Formula	Symmetry	Theory	Volume [Å³/atom]	experimental value
C18H10Br2Cl4N2	P21/c	r²SCAN+rVV10	12.6	-
Y2MnNi3As4	P-4m2	DFT (r2SCAN)	16.5	-
Ni2SbAs	Pbcm	DFT (r2SCAN)	15.6	-
Ba1 Cu2 Sb2	P4/nmm	DFT (r2SCAN)	23.6	-
In1 Sn2 Sr1	P4/mmm	DFT (r2SCAN)	29.6	-
Cu1 Mn1 P1	Pnma	DFT (r2SCAN)	13.5	-
Mg2 Zr1	C2/m	DFT (r2SCAN)	22.4	-
La2 Ni1 Te1	R-3m	r²SCAN+rVV10	29.4	-
Rh2 Sb3 Sr3	Cmcm	r²SCAN+rVV10	26.3	-
Bi1 Sc6 Se3 Si2	C2/m	DFT (r2SCAN)	21.8	-
C25H28O4	P1	r²SCAN+rVV10	8.4	-
Co1 Nb2 O6	C2/m	r²SCAN+U	11.5	Co1 Nb2 O6 (Pbcn): volume = 11.32 Å³/atom (diffraction)
Li2 O6 Pa1 Ta1	P21/c	DFT (r2SCAN)	11.9	-
Np5 Pa1 S6	C2/m	DFT (r2SCAN)	22.1	-
ordered Cs0.5Li0.5YO2	Cmcm	DFT (r2SCAN)	15.2	-
Au4 Cu1 Ga2 Y1	R-3m	DFT (r2SCAN)	18.1	-
WMoSeS3	P3m1	r²SCAN+rVV10	18.7	-
ordered Rb1.5Li0.5MnCl4	P-3m1	r²SCAN+U+rVV10	28.2	-
CsPbNpCl6	Imma	r²SCAN+U	42.3	-
Cu4 Mg3 Zr2	P-3m1	DFT (r2SCAN)	16.6	-
HfNiGa	P-62m	DFT (r2SCAN)	15.2	-
Al1 Au3 Ba1 Ga1	Cmcm	DFT (r2SCAN)	24.7	-
Ba2 Se2 Si1 Te2	P21/m	r²SCAN+rVV10	33.2	-
Rh4Zn3Ga	I4/mmm	DFT (r2SCAN)	13.3	-